First-principles data

When FeNiB (Ima2) is calculated with PBEsol, the lattice constant a is 4.188 Å, the lattice constant b is 4.986 Å and the lattice constant c is 4.955 Å. When the (100) surface of ZrO2 (Pca21) (7.9 Å film) is calculated with PBEsol (remark: doubtful: the cells may differ in a second way, such as a distortion that only some of them made, so their differences needn't come from the stated change), the surface energy is 1.36 J/m2. Experiment gives ZrO2 (monoclinic, P21/c) a mean surface energy of 2.9 J/m² (surface enthalpy, hydrated surface, averaged over facets, calorimetry on nanoparticles). We ran HSE06 on GeO₂ (P4₃2₁2) and found that its theoretical band gap is 5.33 eV. As measured, GeO2 (rutile, P42/mnm) has a band gap of 4.6 eV. When the La₂Sb(100) surface (I4/mmm) (9.3 Å thin film) is calculated with PBE, the work function is 2.83 eV. When the ordered Sn₀.₅Si₀.₅O₂(010) surface (Cmmm) (6.5 Å thin film) is calculated with r2SCAN+rVV10, the theoretical smallest direct gap is 2.030 eV. When selenium-site phosphorus (6-fold site) in a sheet of Sb₂SeTe₂ (1 of 4 replaced) is calculated with PBE+D3(BJ) (remark: doubtful), the work function is 4.82 eV. We ran r2SCAN on tellurium-site bismuth (site 1 of 3) in ordered W₀.₅Mo₀.₅Se₀.₅Te₁.₅ (P3m1) (1 of 12 replaced) (remark: doubtful: it includes the strain energy of another functional's geometry) and found that its substitution energy is 1.62 eV. When In3Al2GaZn3O12 (Cm) is calculated with PBEsol, the formation energy is -2.00 eV/atom. We ran GFN1-xTB (tight binding) on rock-salt SiC (Fm3̄m) and found that its bulk modulus is 239 GPa. When SiC (β (cubic), F-43m) is measured, the bulk modulus is 224 GPa. We ran revPBE+D3(BJ) on sulfur-site chlorine in ordered CdS₀.₅Se₀.₅ (P3m1) (1 of 9 replaced) (remark: doubtful: it includes the strain energy of another functional's geometry) and found that its substitution energy is 0.73 eV. We ran optB88-vdW on the orthorhombic Cd₂SnO₄(010) surface (10.1 Å thin film) and found that its ionization potential is 6.16 eV. When TaNb₅Fe₇ (R3m) is calculated with PBE, the density of states within about 0.4 eV of the Fermi level is 1.102 states/eV per atom, the spin polarisation near the Fermi level is -5.45 % and the largest spin moment on one atom is 1.414 μB. When a nanosheet of NbSSe (P3̄m1) (1L nanosheet) is calculated with PBE+D3(BJ) (remark: doubtful), the work function is 5.81 eV. When B2 FeAl is calculated with LDA, the density of states within about 0.2 eV of the Fermi level is 1.101 states/eV per atom, the mean Fermi velocity is 3.198 10⁵ m/s, the spin polarisation near the Fermi level is -63.58 % and the largest spin moment on one atom is 0.690 μB. Experimentally, FeAl (Pm-3m) has an ordered moment of 0 μB (for Fe). We ran PBE on the MnP-type PdSn(010) surface (6.0 Å thin film) and found that its surface energy is 0.95 J/m2. When TaSi₄C₅ (P3m1) is calculated with GFN1-xTB (tight binding), the density of states within about 0.4 eV of the Fermi level is 0.230 states/eV per atom.